Compound & Symmetry & Case & Method & Remark & Result & experiment \\
\hline
IrNiGe$_{2}$ & #31 & +3% biaxial strain parallel to (001), zero out-of-plane strain & DFT-PBE & - & mean distance to the nearest neighbour 2.457 Å; shortest distance from Ir to its first shell of neighbours 2.468 Å; longest distance from Ir to its first shell of neighbours 3.095 Å & - \\
CrOI & - & isolated sheet & hybrid DFT (HSE06) & not the ground state & computed band gap 1.8 eV & - \\
La$_{2}$RuAlO$_{6}$ & #123 & at a pressure of 12 GPa & DFT-PBEsol & - & change in volume -4.967 % & - \\
Al2Cu3 & R-3m & on the lattice of Co2Cu3 & DFT-PBEsol & - & density of states within about 0.2 eV of the Fermi level 0.273 states/eV per atom & - \\
YSc$_{3}$GaN$_{5}$ & #160 & - & r²SCAN+rVV10 & - & computed smallest direct gap 1.594 eV & - \\
FeMnVO$_{6}$ & #102 & - & DFT (r2SCAN) & - & net moment 0.2 μB/atom & - \\
B2 AuZn & Pm-3m & - & DFT (r2SCAN) & - & elastic constant C44 51.87 GPa; Poisson's ratio (Hill average) 0.421 & C44 = 66.6 GPa (single crystal, 0 K, resonant ultrasound spectroscopy) \\
WMoTe$_{4}$ & - & isolated sheet & DFT-PBE & - & ionization energy 4.7 eV & - \\
SnGeBi4Se8 & - & sheet & r²SCAN+rVV10 & doubtful & electron affinity 5.7 eV & - \\
K2WCl6 & Fm-3m & - & DFT-PBE & - & density 3.146 g/cm³; mean distance to the nearest neighbour 2.639 Å; lattice constant a 10.01 Å; mean distance from the K site to its 12 nearest neighbours 3.540 Å & a = 9.88 Å (K2PtCl6 type) \\
TaNbSb$_{2}$O$_{10}$ & #6 & (100) biaxial strain, ε = -0.75% & DFT-PBEsol & - & longest distance from O to its first shell of neighbours 2.199 Å; strain normal to the (100) plane 0.454 % & - \\
La$_{2}$AuZn & #123 & - & DFT-PBE & - & lattice constant a 3.794 Å; lattice constant c 7.469 Å; density 8.343 g/cm³; mean distance to the nearest neighbour 3.268 Å; shortest distance from Zn to its first shell of neighbours 3.267 Å; longest distance from Zn to its first shell of neighbours 3.267 Å & - \\